Calculated properties

Fe10Si (C2/m), spins alternating (010) planes / PBEsol / net spin moment 0.00 μ_B/atom
Cu2FeAlO4 (P312) / GAM / net spin moment 0.62 μ_B/atom
NdCuSi (P4/nmm) / BEEF-vdW (remark: doubtful: the cell isn't fully relaxed) / net spin moment 1.20 μ_B/atom
NpP2 (P4/nmm) / r²SCAN / net spin moment 0.98 μ_B/atom
HoSe (I4/mmm), +3% uniaxial strain along [100], other dimensions held / PBEsol+SOC / net spin moment 0.00 μ_B/atom
Mn2C (Pnnm), spins up-up-down-down / PBEsol / net spin moment 0.00 μ_B/atom
Ba2MnNbO6 (Fm-3m), spins alternating (001) planes / HSE06 / net spin moment 0.00 μ_B/atom
Ru5Sn2Si (I4/mmm) / BEEF-vdW / net spin moment 0.00 μ_B/atom
SmYCo (Immm), +1% biaxial strain in the (100) plane / SOGGA (remark: doubtful) / net spin moment 1.99 μ_B/atom
SmCo3B2 (P6/mmm), -2.4% uniaxial strain along [0001] / PBEsol / net spin moment 0.80 μ_B/atom; vs measured: unstrained SmCo3B2 (P6/mmm): saturation moment per atom = 0.03 μB (powder, 4.2 K, magnetization in fields to 5 T)
Ta3Co7FeAl (P3m1) / r²SCAN / net spin moment 1.14 μ_B/atom
L12 FePd3 (Pm-3m), at 7.5 GPa / HSE06 / net spin moment 1.13 μ_B/atom; vs measured: FePd3 (Pm-3m) at ambient pressure: saturation moment per atom = 1.09 μB (experimental moment per formula unit)
TiMnO3 (R3c), -0.8% biaxial strain in the (0001) plane / r²SCAN / net spin moment 0.00 μ_B/atom
Pt5NiZn4 (P4/mmm) / LDA / net spin moment 0.07 μ_B/atom
K2BaIrO4 (I-4m2), -1% biaxial strain in the (001) plane / M06-SX / net spin moment 0.00 μ_B/atom
Nb2FeIr (P4/mmm), on the lattice of Hf2FeIr / LDA / net spin moment 0.48 μ_B/atom
Cr5Ir (P4/mmm), -1.5% biaxial strain in the (001) plane / AM05 (remark: doubtful) / net spin moment 0.00 μ_B/atom
Re7Fe (Fm-3m) / PBEsol / net spin moment 0.09 μ_B/atom
Co3Pd5 (P4/mmm) / TASK / net spin moment 1.00 μ_B/atom
Ti3Au2In (P4/mmm) / HSE06 (remark: doubtful) / net spin moment 0.48 μ_B/atom
Sb2RuFeO6 (Cm), -4.5% uniaxial strain along [100], other dimensions held / PBEsol / net spin moment 0.41 μ_B/atom
CrMnPt6 (P4/mmm), +2% biaxial strain in the (110) plane, other dimensions held / PBEsol / net spin moment 0.85 μ_B/atom
Fe2Pt5Ni3 (C2/m), -2% uniaxial strain along [010] / PBEsol / net spin moment 0.94 μ_B/atom
PuGe2 (C2/c) / optB86b-vdW+SOC / net spin moment 0.00 μ_B/atom
Cr3WTi2C6 (C2/m), -4.5% uniaxial strain along [010], other dimensions held / r²SCAN / net spin moment 0.48 μ_B/atom
MnCo4Ga5 (P4/mmm) / PBEsol / net spin moment 0.24 μ_B/atom
CoCuP (F-43m), on the lattice of CoCuAs / r²SCAN / net spin moment 0.51 μ_B/atom
MnPtRh2 (P4/mmm), at 2.5 GPa / HSE06 / net spin moment 1.15 μ_B/atom
Ca2RhZnO6 (C2/m) / r²SCAN / net spin moment 0.30 μ_B/atom
Cs2MoI3Br3 (P-3m1), -2% biaxial strain in the (0001) plane / PBEsol / net spin moment 0.22 μ_B/atom
Na2Mn3Cl8 (R-3m), spins up-up-down / optB86b-vdW+U / net spin moment 0.38 μ_B/atom
TiWMoCo (Imm2), +1% uniaxial strain along [010] / LDA / net spin moment 0.09 μ_B/atom